Simulation summary

1. tetragonal Sc₄AsSe₃ (#139): r²SCAN V/N 20.4 Å^3/atom
2. tetragonal TiS (titanium(II) sulfide) (#109): r²SCAN V/N 14.8 Å^3/atom; vs lab value: TiS (R-3m): volume = 14.86 Å³/atom (diffraction)
3. Ac2BiO2 (Cmcm): r²SCAN+rVV10 V/N 25.7 Å^3/atom
4. monoclinic KTiO(NO₃)₃ (#4): r²SCAN+rVV10 V/N 13.1 Å^3/atom
5. Cu2Be3O4 (R-3m): r²SCAN+U V/N 8.8 Å^3/atom
6. orthorhombic ordered NiSb₀.₅As₀.₅ (#59): r²SCAN V/N 15.6 Å^3/atom
7. tetragonal YC (yttrium monocarbide) (#141): r²SCAN V/N 19.9 Å^3/atom
8. monoclinic In₅Ta₅O₄(CN₂)F₂₀ (#6), spin-unpolarized: HSE V/N 20.2 Å^3/atom
9. triclinic PbYBiZrO₆ (#2): r²SCAN+rVV10 V/N 15.4 Å^3/atom
10. tetragonal Sr₄BeSi₃B₂O₁₄ (#113), spin-unpolarized: r²SCAN V/N 11.8 Å^3/atom
11. orthorhombic Zr₂Nb₄In (#65): r²SCAN+rVV10 V/N 19.6 Å^3/atom
12. orthorhombic Cr₃BN (#63): r²SCAN V/N 9.4 Å^3/atom
13. Ca2InPb (Fm-3m): r²SCAN V/N 29.3 Å^3/atom
14. tetragonal MgGa₂SnAs₄ (#82): r²SCAN+rVV10 V/N 24.8 Å^3/atom
15. monoclinic Nb₂Mo₂C₃ (#12): GGA-PBEsol V/N 11.8 Å^3/atom
16. monoclinic Ca₃AgSn₃ (#12): r²SCAN V/N 28.0 Å^3/atom
17. orthorhombic GeOF₂ (#33): HSE V/N 17.5 Å^3/atom
18. orthorhombic Ni₄Bi₃ (#63): r²SCAN+rVV10 V/N 17.3 Å^3/atom
19. hexagonal Pt₂Ag (#194): r²SCAN V/N 15.8 Å^3/atom
20. tetragonal K₂CuNpO₆ (#87): r²SCAN+U V/N 14.1 Å^3/atom
21. triclinic As₂O₂S (#1): r²SCAN+rVV10 V/N 19.1 Å^3/atom
22. Ti4B4CO (R3m): r²SCAN V/N 9.1 Å^3/atom
23. orthorhombic Th₂As₃S (#51): r²SCAN+rVV10 V/N 23.2 Å^3/atom
24. hexagonal LaTl₂ (#194): GGA-PBEsol V/N 28.5 Å^3/atom
25. V2Mo6MnFe (R3m): r²SCAN V/N 14.7 Å^3/atom
26. cubic Nb₆InSi (#210): r²SCAN V/N 17.8 Å^3/atom
27. hexagonal Sr₇Ag₃ (#186): r²SCAN V/N 40.7 Å^3/atom
28. Pd2TiO6 (P42/mnm): r²SCAN V/N 10.6 Å^3/atom
29. hexagonal BaAg₄Al (#187): r²SCAN V/N 22.5 Å^3/atom
30. monoclinic Ca₂InGa₂GeSi₂O₁₂F (#11): r²SCAN V/N 11.8 Å^3/atom
31. tetragonal CsIn₂SbAs (#107): r²SCAN V/N 35.5 Å^3/atom
32. tetragonal SrPtH₄ (#140): r²SCAN+rVV10 V/N 12.1 Å^3/atom